First-principles data

We ran SevenNet-0 (machine-learned potential) on intermetallic Fe3Co8Ni2 (C2/m) and found that its volume per atom is 10.9 Å³/atom. When the magnesium platinum palladium boride Mg2Pt4Pd2B (I4/mmm) is calculated with PET-OMAD-S (machine-learned potential), the volume per atom is 14.4 Å³/atom. When B1 CeSb is calculated with MACE-MPA-0 (machine-learned potential), the volume per atom is 32.4 Å³/atom. We ran GGA-PBEsol on intermetallic Pd4Cd4Ag (Imm2) and found that its volume per atom is 16.7 Å³/atom. We ran GGA-PBEsol on BaCaZn (P4/mmm) and found that its volume per atom is 34.4 Å³/atom. When Mn2Ni4Zn3 (C2/m) is calculated with GGA-PBEsol, the volume per atom is 11.6 Å³/atom. We ran PET-OMat-S (machine-learned potential) on the indium gallium aluminum phosphide InGaAlP3 (Pmm2) and found that its volume per atom is 22.6 Å³/atom. We ran MEAM (force field) on intermetallic Mn2Fe2Co (R3m) and found that its volume per atom is 11.9 Å³/atom. When ZnAl2Se2S2 (P-42m) is calculated with GGA-PBEsol (remark: doubtful), the volume per atom is 21.7 Å³/atom. We ran MACE-MPA-0 (machine-learned potential) on BaCu3O4 (Cmmm) and found that its volume per atom is 15.6 Å³/atom. In the lab, BaCu3O4 (Cmmm) shows a volume of 14.80 Å³/atom (diffraction). When intermetallic La4YSn3 (I4/mcm) is calculated with r2SCAN+SOC, the volume per atom is 31.7 Å³/atom. We ran GGA-PBEsol on intermetallic Hf2ZrTi3Sn3 (Amm2) and found that its volume per atom is 20.0 Å³/atom. When intermetallic Au4Ag2Cd3 (C2/m) is calculated with GGA-PBEsol, the volume per atom is 18.0 Å³/atom. When Ti2GaC MAX phase (P63/mmc) is calculated with r²SCAN, the volume per atom is 13.6 Å³/atom. When BaSrCd2Cr4O16 (P-4m2) is calculated with PET-MAD-S 1.6 (machine-learned potential), the volume per atom is 14.8 Å³/atom. When intermetallic Sc3Cu (Pnma) is calculated with r2SCAN+D3(BJ)-ATM, the volume per atom is 20.5 Å³/atom.